Crystal, Symmetry, System, experiment, Method, Result
trigonal Nb2Ta2C3As2, P-3m1, -, -, DFT-r2SCAN, net magnetization 0.00 Bohr magnetons per atom
orthorhombic Al3GaFe4, Cmmm, -, -, DFT-r2SCAN, net magnetization 0.00 Bohr magnetons per atom
tetragonal Cr15BiAcSr15O64, P-4, -, -, DFT-HSE06, calculated E_g 3.26 eV
tetragonal Nb2Ga2Sr3BaO12, P4_2/mcm, -, -, DFT-r2SCAN, G 99 GPa; E-modulus 250 GPa
triclinic YSb3Si4As16Te12 (0 0 1), P1, -, -, DFT-r2SCAN, surface formation energy 0.03 J m⁻²
rhombohedral Hf3ScKN5, R3m, -, -, DFT-r2SCAN, net magnetization 0.00 Bohr magnetons per atom
tetragonal Be2SiO4, I-42d, -, "Be2SiO4 (R-3): band gap = 8.5 eV (single crystal, 300 K, estimate from VUV reflection and luminescence excitation spectra)", DFT-HSE06, "calculated smallest direct band-gap energy E_g,dir 8.11 eV"
antiperovskite La3InO, Pm-3m, (110) surface, -, r²SCAN+rVV10, surface formation energy 1.29 J m⁻²
monoclinic Ir3CoTc6, P2_1/m, -, -, DFT-r2SCAN, ρ_calc 14.77 g/cm³; crystal binding energy relative to isolated atoms 6.58 eV atom⁻¹; electronic density of states at the Fermi level N(E_F) 0.605 per eV per atom
Mg3(BO3)2, Pnnm, -, -, DFT-HSE06, calculated E_g 7.26 eV
cubic Ta26CaC27, Fm-3m, -, -, DFT-r2SCAN, calculated E_g 0.00 eV
tetragonal Pt2FeCr, I4/mmm, -, -, DFT-r2SCAN, incompressibility 195 GPa